First-principles data

When Ni3Ga (Fm-3m) is calculated with PET-OMat-S (machine-learned potential) (remark: doubtful: the cell is unstable against strain in DFT), the elastic modulus C11 is 161.5 GPa, the elastic modulus C12 is 189.4 GPa and the elastic modulus C44 is 127.0 GPa.
We ran CHGNet 0.3.0 (machine-learned potential) on WTiO4 (tungsten titanium oxide) (Cmmm) (+2.4% uniaxial strain along [010], other dimensions held) (remark: doubtful: it relaxed to a cell whose proportions differ from the given one's by over 8%) and found that its total energy per atom referenced to zero strain is 5.549 meV atom⁻¹ and its tension-positive uniaxial stress is 6.076 GPa.
When Sn2GeSi5 (P-42m) is calculated with SevenNet-0 (machine-learned potential) (remark: without LO-TO splitting), the ω_max(Γ) is 390 1/cm.
When ZnCdSeTe (R3m) (+2.4% biaxial strain in the (10-10) plane, other dimensions held) is calculated with Stillinger-Weber (force field), the wavenumber of the lowest-lying optical phonon at the Brillouin zone centre (negative if imaginary) is 67.78 1/cm.
When Zn2SbTaAs4 (Pmm2) is calculated with HSE06 hybrid DFT, the theoretical band-gap energy is 0.00 eV.
We ran PBE+D3(BJ) on MoReS2Se2 (P-6m2) and found that its density of electronic states g(E) within roughly 0.2 eV on either side of the Fermi level is 0.457 states/eV per atom, its spin polarization near the Fermi level is 12.15 % and its maximum local spin moment is 0.377 μB.
When NbMo2ReS8 (niobium molybdenum rhenium sulfide) (Imm2) is calculated with PET-MAD-S 1.6+D3(BJ) (machine-learned potential) (remark: without LO-TO splitting), the ω_max(Γ) is 440 1/cm.
When RbGe2AsBr2 (P-6m2) is calculated with HSE03 (remark: doubtful: the step to a band edge, which was taken from another method's bands, may not hold here), the theoretical band-gap energy is 0.00 eV.
We ran DFT-LDA on Zr3HfCN3 (P3m1) (+0.75% shear strain between [1-100] and [0001]) and found that its theoretical band-gap energy is 0.00 eV.
We ran DFT (PBE) on Zr2TaMoC4 (zirconium tantalum molybdenum carbide) (C2/m) (+1.5% biaxial strain in the (100) plane) and found that its volume per atom is 12.0 Å^3/atom.
We ran revTPSS on beta-Cu2P2O7 (C2/m) (+1% biaxial strain in the (100) plane) (remark: not the ground state) and found that its magnetic moment is 0.18 μ_B/atom.
When lead monosulfide (I4/mmm) is calculated with r2SCAN+rVV10, the volume per atom is 26.3 Å^3/atom. In the lab, PbS (Fm-3m) shows a volume of 25.91 Å³/atom (150 K, diffraction).
We ran DFT (PBEsol) on intermetallic SrCaMg4Bi4 (P2/m) and found that its average distance from the Mg site to the atoms in its nearest-neighbour shell is 3.054 Å.
We ran PBE0@PBE on Ca2Sr2As2O (Cmm2) (+2% biaxial strain in the (100) plane, other dimensions held) and found that its theoretical band-gap energy is 2.75 eV.
We ran rVV10 on CaF2-type platinum dialuminide and found that its density of electronic states g(E) within roughly 0.2 eV on either side of the Fermi level is 0.395 states/eV per atom and its average electron speed at the Fermi level is 9.873 10⁵ m/s.
When BaSrFeBiSe6 (F-43m) (at 0.5 GPa) is calculated with DFT (PBE), the lattice constant a is 10.42 Å, the density ρ is 5.653 g cm⁻³, the mean NN distance is 2.716 Å, the smallest first-neighbour distance of bismuth is 2.782 Å, the maximum first-shell bond length around bismuth is 2.782 Å and the volumetric change is -1.167 %.